First-principles data

With r²SCAN, we obtain for tetragonal ordered Si0.5Ge0.5O2 (space group I-4) a volume of 15.3 Å³/atom. With DFT-LDA, we obtain for tetragonal YHfNi2 (space group P4/mmm) a volume of 16.4 Å³/atom. Experiment gives Mn3Ga (tetragonal D0_22, I4/mmm) at ambient pressure a saturation moment per atom of 0.25 μB (approximate value). Calculations on hexagonal Mn3Ga (space group P63/mmc) (P = 6 GPa) with GGA-PBEsol (remark: not the ground state) yield a net magnetic moment of 0.73 μB/atom. With GGA-PBEsol, we obtain for orthorhombic Ca2Ni6Cu3Ag (space group Imm2) (under uniaxial strain of -1.5% in the [001] direction) a volume of 14.0 Å³/atom. In the lab, NaAgC2 (P4/mmm) shows a highest zone-centre phonon of 1965 cm⁻¹ (powder, Raman). With GGA-PBEsol, we obtain for NaAgC2 (space group P42/mmc) (remark: without LO-TO splitting) a highest zone-center phonon frequency of 2022 cm-1. With r²SCAN, we obtain for orthorhombic Nb6Mo5Co (space group Immm) a volume of 16.3 Å³/atom. Calculations on tetragonal RePd5Ge (space group P4/mmm) with PET-OMat-S (machine-learned potential) yield a bulk modulus of 174 GPa. With GGA-PBEsol, we obtain for zincblende aluminum nitride (sheared by +3% between the [110] and [001] axes) (remark: doubtful) a mean electron effective mass of 0.37 m_e. With r²SCAN, we obtain for monoclinic NaTiPO5 (space group C2/c) (remark: doubtful) a hole mass (harmonic mean over directions) of 1.919 m_e. Calculations on TiZrO4 (space group C2/m) (+1.5% uniaxial strain along [001]) with r²SCAN yield a longest distance from Ti to its first shell of neighbours of 2.189 Å and a mean transverse strain of -0.496 %. Calculations on cubic Sc2Hg3Sb4 (space group P-43m) (under uniaxial strain of +2.4% in the [110] direction) with vdW-DF2 yield a mean electron effective mass of 0.26 m_e. Calculations on monoclinic SnPtS2Te2 (space group P2/m) ((001) in-plane biaxial strain of -1.2%) with DFT-LDA yield a volume of 23.3 Å³/atom. Calculations on Y3Sc3Ga2N8 (space group R3m) with GGA-PBEsol yield a lowest optical phonon at the zone centre (negative if imaginary) of 53.87 cm⁻¹. When SiO2 (amorphous) is measured, the electron mass is 0.5 m_e (film, tunnelling effective mass, thermally grown thin oxide, Fowler-Nordheim tunnelling). Calculations on hexagonal SiO2 (silicon dioxide) (space group P6322) (under uniaxial strain of -3% in the [1-100] direction) with TM (remark: doubtful: the cells may differ in a second way, such as a distortion that only some of them made, so their differences needn't come from the stated change) yield a mean electron effective mass of 0.57 m_e. With PET-MAD-S 1.6 (machine-learned potential), we obtain for AgSn2Sb (space group Imma) a bulk modulus of 57 GPa. With v2-sregTM, we obtain for tetragonal Rb3O4F (space group I4/mmm) a density of states within about 0.2 eV of the Fermi level of 1.436 states/eV per atom. With vdW-DF-cx, we obtain for cubic InSnSb (space group F-43m) (remark: without LO-TO splitting) a highest zone-center phonon frequency of 103 cm-1. With GGA-PBEsol, we obtain for trigonal Ru3CuAl2 (space group P3m1) a lowest optical phonon at the zone centre (negative if imaginary) of 59.22 cm⁻¹. Calculations on rhombohedral Ba2SrCu3As3 (space group R32) (ordered R32 structure with 42% unlike-atom pairs) with r2SCAN+SOC yield a density of states within about 0.4 eV of the Fermi level of 0.221 states/eV per atom and an energy relative to the R32 order with 67% unlike pairs of -4.536 meV/atom. With GGA-PBEsol, we obtain for Ru4CuAl5 (space group P4/mmm) (-1.5% uniaxial strain along [100]) a volume of 13.1 Å³/atom. With GGA-PBEsol, we obtain for Na2PdNiO4 (space group P2/m) (spins 120° spiral) a net magnetic moment of 0.00 μB/atom. Calculations on monoclinic LiBi4Nb3O14 (space group C2/c) (sheared by +3% between the [001] and [010] axes) with r²SCAN yield a mean electron effective mass of 1.40 m_e. With rev-vdW-DF2, we obtain for ZrW2S4Se2 (space group P-3m1) a density of states within about 0.2 eV of the Fermi level of 0.297 states/eV per atom. Calculations on Nb8Mo6FeNi (space group Fmmm) (at 12 GPa) with r²SCAN yield a longest distance from Ni to its first shell of neighbours of 3.157 Å and a change in volume of -4.830 %. Calculations on triclinic C14H16P2S6 (space group P-1) (P = 4 GPa) with HSE06+D3(BJ) yield a calculated band gap of 0.81 eV. In the lab, TiTe (P63/mmc) at ambient pressure shows a volume of 20.34 Å³/atom (diffraction). Calculations on NiAs-type titanium monotelluride (P = 3 GPa) with DFT-LDA yield a volume of 19.7 Å³/atom. With MACE-MPA-0 (machine-learned potential), we obtain for MgSc2Te4 (space group Ama2) a shear modulus (Hill average) of 5.97 GPa, a Young's modulus (Hill average) of 13.87 GPa, a Poisson's ratio (Hill average) of 0.162, a longitudinal speed of sound in a polycrystal of 1.967 km/s, a transverse speed of sound in a polycrystal of 1.249 km/s and an elastic Debye temperature of 120.8 K. Calculations on orthorhombic B6NP5 (space group Pmm2) with r²SCAN yield a calculated smallest direct gap of 1.169 eV. Calculations on rhombohedral Hg2CrAl3O8 (space group R-3m) with HSE (remark: doubtful: it includes the strain energy of another functional's geometry) yield a formation energy of -2.16 eV/atom. Calculations on Hf3Co4Ge4 (space group Immm) with GGA-PBEsol yield a lowest optical phonon at the zone centre (negative if imaginary) of 78.23 cm⁻¹. With r²SCAN, we obtain for tetragonal NbNi8 (space group I4/mmm) a density of states within about 0.2 eV of the Fermi level of 1.002 states/eV per atom, a spin polarisation near the Fermi level of -58.75 % and a largest spin moment on one atom of 0.386 μB. With rMS-RPBEl, we obtain for V3WSi2C6 (space group P3m1) (P3m1 order with 0% unlike pairs) a calculated band gap of 0.00 eV.